* Pd3Pt3Cu4 in P2/m, 1 + 1 superlattice: GGA-PBEsol Debye temperature (elastic) 324.7 K
* TaZn3 in P-6m2: r2SCAN meta-GGA mean atomic volume 15.5 Å³ per atom
* InBiTe$_2$ in R-3m: HSE06 hybrid DFT enthalpy of formation -0.28 eV/atom
* Nb$_4$FeCu in P4/nbm, SL with (m, n) = (1, 1): SevenNet-l3i5 (machine-learned potential) G$_H$ 35.26 GPa, E$_{Hill}$ 99.11 GPa, Voigt-Reuss-Hill Poisson ratio ν$_{VRH}$ 0.405, v$_L$ (polycrystal) 5.128 km/s, polycrystalline transverse sound velocity 2.047 km/s, Debye temperature (elastic) 273.1 K
* Mg$_2$Ag$_2$AsP in P4/nmm, SL with (m, n) = (2, 2): r²SCAN+D3(BJ) enthalpy of formation -0.35 eV/atom
* BaSrMgZnSi2 in Pm, 2 + 2 superlattice: PET-OMAD-S (machine-learned potential) mean atomic volume 24.9 Å³ per atom
* gamma-TiAl: GGA-PBEsol enthalpy of formation -0.41 eV/atom [measured: formation enthalpy = -72.7 kJ/mol]
* Ti$_2$RuIr in Fm-3m: RPA@r²SCAN enthalpy of formation -0.79 eV/atom
* YTaO$_4$ in Cmc2$_1$: SevenNet-l3i5 (machine-learned potential) compression modulus 105 GPa
* MoPt$_2$ in Immm: OFR2 calculated electronic band gap 0.00 eV
* K2AlRhSeS3 in Cm, 2 + 2 superlattice: HSE06 hybrid DFT average nearest-neighbor distance around Rh (CN = 6) 2.432 Å, average nearest-neighbor distance around Al (CN = 6) 2.483 Å
* ZrMnCoSn in F-43m: PBEsol+SOC electronic density of states near the Fermi level (within about 0.4 eV) 0.922 states/eV per atom
* Ba2OTe in P4/nmm: r2SCAN meta-GGA enthalpy of formation -2.51 eV/atom
* V$_6$GaNi in Pm-3, SL with (m, n) = (1, 1): r2SCAN meta-GGA mean atomic volume 13.0 Å³ per atom
* ZrSnO4 in Pmmn, 2 + 2 superlattice: WC calculated electronic band gap 2.02 eV
* CuAgSc$_2$S$_4$ in I-4, SL with (m, n) = (1, 1): HSE06 hybrid DFT E$_{onset}$ (α = 10 μm⁻¹) 3.323 eV, R(589 nm) 18.73 %, 589 nm refractive index 2.526, k (589 nm) 0.000, 193 nm refractive index 1.997, k (193 nm) 1.285